SbAsSSe2 (Cm) | LDA | calculated E_gap: 0.27 eV
Ni5Si2 (Cccm) | LDA | calculated E_gap: 0.00 eV
AuCs3O(10-10) surface (P6_3/mmc), 13.4 Å thin film | r2SCAN | calculated E_gap: 1.74 eV
TiZrSiGe (Pm) | HSE06 | calculated E_gap: 0.00 eV
ZnAgPdCa (R3m) | HSE06 | calculated E_gap: 0.00 eV
famatinite-type In0.25Ga0.75N(100) surface, 4.6 Å thin film | HISS | calculated E_gap: 1.61 eV [experiment: In0.25Ga0.75N (alloy, P63mc): band gap = 2.55 eV (film, 105 nm, 295 K, optical transmission)]
Rh7V3(100) surface (C2/m), 13.3 Å thin film | r2SCAN+rVV10 | calculated E_gap: 0.00 eV
YHBrI (P-3m1), two-dimensional (2D) nanosheet, 2-layer slab | MS0 | calculated E_gap: 3.81 eV
GaCuV2(010) surface (P2_1/m), 9.4 Å thin film | r2SCAN+rVV10 | calculated E_gap: 0.00 eV
Pd7YSi2(100) surface (I4/mmm), 8.0 Å thin film | r2SCAN | calculated E_gap: 0.00 eV
VTiO4, (110)-oriented slab, film thickness ca. 14 Å, Miller indices {112} in the underlying tetragonal lattice, Se substitution at the outermost O positions | HSE06 | calculated E_gap: 0.00 eV
NiAl5, (110) film, about 8 Å thick | r2SCAN | calculated E_gap: 0.00 eV
β-CdUO4(010) surface, 3.5 Å thin film | HSEsol | calculated E_gap: 3.81 eV
Al3V2, (100)-oriented slab, ~9 Å thick ({310} of the parent cubic lattice), outermost Al replaced by Sn | PBEsol | calculated E_gap: 0.00 eV
Sc4AlAs3Se3 (Pmm2) | RS-DDH | calculated E_gap: 2.24 eV
ordered Sn1.5Ge0.5O3 (R3) | HSE06 | calculated E_gap: 3.41 eV